How well do first-principles methods describe Sm4O4Se3 (Amm2)?

Volume. Calculations give 18.95 Å³/atom with r2SCAN+rVV10, 19.2 Å³/atom with r2SCAN and 19.52 Å³/atom with PBE. Experiment gives 19.02 Å³/atom (293 K, diffraction).